Calculated properties

TM predicts that Mn3Pb in Pm-3m, No. 221 (remark: not the ground state) has a V/N of 16 A^3/atom.
DFT-r2SCAN predicts that BaVO2H in P4/mmm, No. 123 has a V/N of 12 A^3/atom.
vdW-DF3-opt2 gives Hg2CdSeTe2 in P3m1, No. 156 a V/N of 34 A^3/atom.
DFT-r2SCAN gives Pb4SSe2Te in P4mm a V/N of 30 A^3/atom.
WC gives HgSiSe in P3m1, No. 156 (pressurized to 2 GPa) a V/N of 21 A^3/atom.
DFT-r2SCAN predicts that MgZr4N5 in Immm, No. 71 (+3% (001) biaxial strain) has a V/N of 12 A^3/atom.
DFT-r2SCAN gives Hg3Zn2CdSe3Te3 in Cm a V/N of 30 A^3/atom.
MACE-MPA-0 (machine-learned potential) gives Sc2Zn in I4/mmm a V/N of 21 A^3/atom.
DFT-PBEsol predicts that MoCr5 in Cmmm, No. 65 has a V/N of 12 A^3/atom.
PET-OMAD-S (machine-learned potential) gives Bi in Pnma, No. 62 a V/N of 33 A^3/atom. As measured, Bi (R-3m) has a volume of 35.38 Å³/atom (diffraction).
BEEF-vdW predicts that CsHTe in P21/m has a V/N of 43 A^3/atom.
DFT-HSE06 gives V2FePt9 in P4/mmm, No. 123 (remark: doubtful) a V/N of 15 A^3/atom.
MACE-MPA-0 (machine-learned potential) gives TaWMo2Si2Ge6 in Imm2 a V/N of 15 A^3/atom.
DFT-r2SCAN gives YSc2InN in P4/mmm (+1.5% biaxial strain in the (100) plane) a V/N of 20 A^3/atom.
DFT-PBEsol predicts that CsO2Cl in Cmcm, No. 63 (-1.5% (100) biaxial strain) has a V/N of 22 A^3/atom.
DFT-r2SCAN predicts that AgCd2AlSe4 in Cm (+1.5% uniaxial strain along [100]) has a V/N of 27 A^3/atom.
rev-vdW-DF2 gives Ti3PtS8 in P-3m1, No. 164 a V/N of 19 A^3/atom.
MACE-MPA-0 (machine-learned potential) gives ScTaNb in P3m1, No. 156 a V/N of 19 A^3/atom.
BEEF-vdW predicts that Cr2Pt2AgAu3 in Fmmm, No. 69 has a V/N of 17 A^3/atom.
DFT-PBEsol predicts that ZnWSe4 in P2/c, No. 13 has a V/N of 22 A^3/atom.
DFT-r2SCAN predicts that FeCoAl2 in P4/mmm, No. 123 (remark: doubtful) has a V/N of 12 A^3/atom.
DFT-r2SCAN gives CsMnO2 in Fd-3m, No. 227 a V/N of 20 A^3/atom.
vdW-DF2 predicts that Sr2HfSnO6 in C2/m, No. 12 (pressurized to 10 GPa) has a V/N of 14 A^3/atom.
SevenNet-l3i5 (machine-learned potential) predicts that CoCu5 in P2/m, No. 10 has a V/N of 12 A^3/atom.
DFT-HSE06 predicts that ordered ZrVSi0.25Ge0.75 in Pm, No. 6 has a V/N of 17 A^3/atom.
PET-OMAD-S (machine-learned potential) predicts that Zr3Si5C8 in P3m1, No. 156 has a V/N of 12 A^3/atom.
optB88-vdW predicts that V7Mo2 in C2/m, No. 12 has a V/N of 14 A^3/atom.
DFT-r2SCAN gives Cs2MgSnP2 in P-4m2, No. 115 a V/N of 44 A^3/atom.
DFT-HSE06 gives CaMn2O3 in Cmmm, No. 65 a V/N of 13 A^3/atom.
DFT-PBEsol predicts that sellaite (MgF2) (+1% (110) biaxial strain) has a V/N of 11 A^3/atom. In experiments on unstrained MgF2 (P42/mnm), the volume is 10.73 Å³/atom (diffraction).
SevenNet-l3i5 (machine-learned potential) predicts that Ca2FeO3Cl in P4/nmm (-1% biaxial strain in the (001) plane) has a V/N of 15 A^3/atom. In the lab, unstrained Ca2FeO3Cl (P4/nmm) shows a volume of 14.44 Å³/atom (diffraction).
PET-OMat-S (machine-learned potential) gives ZrNbTi2V2Ru2 in P-4m2, No. 115 a V/N of 16 A^3/atom.